Simulation summary

PBEsol predicts that TiGeO$_{4}$ in No. 65 has a volume of 9.9 Å³/atom.
PBEsol predicts that ordered Mg$_{0.5}$Zn$_{0.5}$O in No. 26 (+1.6% uniaxial deformation along [100]) has an electron effective mass of 0.26 m_e.
PBE predicts that CaZn$_{3}$O$_{4}$ in No. 6 has a hole mass (harmonic mean over directions) of 0.764 m_e, a shear modulus (Hill average) of 30.50 GPa and a Young's modulus (Hill average) of 83.67 GPa.
PBEsol+U gives ordered SrHf$_{0.5}$Ti$_{0.5}$O$_{3}$ in No. 127 an electron effective mass of 0.72 m_e.
HSE06@PBE predicts that tungsten sulfide selenide (WSeS) in No. 164 has a computed band gap of 1.31 eV. As measured, WSeS (P3m1) has an optical gap of 1.9 eV (film, 1 layer, 0 K, photoluminescence).
PET-OMat-S (machine-learned potential) gives PbNi$_{2}$O$_{3}$ in No. 65 (remark: doubtful: it relaxed to a cell whose proportions differ from the given one's by over 8%) a volume of 13.8 Å³/atom.
PBE gives rock-salt cadmium(II) telluride in No. 225 ((001) biaxial strain, ε = -0.5%) (remark: doubtful) a density of states at the Fermi level of 0.519 states/eV per atom.
LDA predicts that HfVO4 in I-4m2 (started as Imm2) has a computed band gap of 0.00 eV.